Calculations on orthorhombic LiOH (#19) with r²SCAN yield an atomic volume of 8 Å^3/atom. Experimentally, LiOH (P4/nmm) has a volume of 9.08 Å³/atom (diffraction).

Calculations on NpAl2 (Fd-3m) with r²SCAN yield an atomic volume of 20 Å^3/atom.

With r2SCAN+rVV10, we obtain for PbTh3Si4O16 (P-4m2) an atomic volume of 13 Å^3/atom.

With r²SCAN, we obtain for cubic CuSe (#216) an atomic volume of 20 Å^3/atom. As measured, CuSe (P63/mmc) has a volume of 19.31 Å³/atom (diffraction).

Calculations on tetragonal Lu$_2$Co (#140) with r²SCAN yield an atomic volume of 22 Å^3/atom.

With r²SCAN, we obtain for tetragonal ScCu$_2$ (#139) an atomic volume of 15 Å^3/atom.

Calculations on NpPt (Cmcm) with r²SCAN yield an atomic volume of 23 Å^3/atom.

Calculations on trigonal YHf$_2$W$_6$ (#164) with PBE yield an atomic volume of 19 Å^3/atom.

With r²SCAN, we obtain for tetragonal ThW$_2$O$_8$ (#87) an atomic volume of 19 Å^3/atom.

With PBEsol, we obtain for CrVO4-type InPO$_4$ an atomic volume of 12 Å^3/atom. As measured, it has a volume of 11.75 Å³/atom (diffraction).

With r²SCAN, we obtain for tetragonal Pd$_5$CdAs (#123) an atomic volume of 16 Å^3/atom.

With r²SCAN, we obtain for rhombohedral TiV$_2$Fe$_5$Ge$_2$ (#166) an atomic volume of 12 Å^3/atom.

Calculations on ZrNiAl (P-62m) with r²SCAN yield an atomic volume of 16 Å^3/atom.

Calculations on tetragonal TlAl$_4$P$_3$S$_2$ (#115) with rev-vdW-DF2 yield an atomic volume of 22 Å^3/atom.

Calculations on monoclinic Y$_2$Ru$_2$Al (#15) with r²SCAN yield an atomic volume of 20 Å^3/atom.

Calculations on ScTcRuSb (F-43m) with r²SCAN yield an atomic volume of 16 Å^3/atom.

Calculations on tetragonal NaPaF$_6$ (#84) with r²SCAN yield an atomic volume of 14 Å^3/atom.

Calculations on monoclinic AlWReO$_8$ (#10) with r²SCAN yield an atomic volume of 15 Å^3/atom.

Calculations on rhombohedral LuCuO$_2$ (#166) with r²SCAN yield an atomic volume of 15 Å^3/atom.

Calculations on ZrGeTe3 (R3m) with r2SCAN+rVV10 yield an atomic volume of 29 Å^3/atom.

Calculations on trigonal ScCoNi (#156) with r²SCAN yield an atomic volume of 14 Å^3/atom.

Calculations on triclinic ReTeSe (#2) with r2SCAN+rVV10 yield an atomic volume of 23 Å^3/atom.

With r²SCAN, we obtain for LiSi8BO18 (P1) an atomic volume of 19 Å^3/atom.

Calculations on orthorhombic La$_2$Ni$_2$In (#65) with r²SCAN yield an atomic volume of 23 Å^3/atom.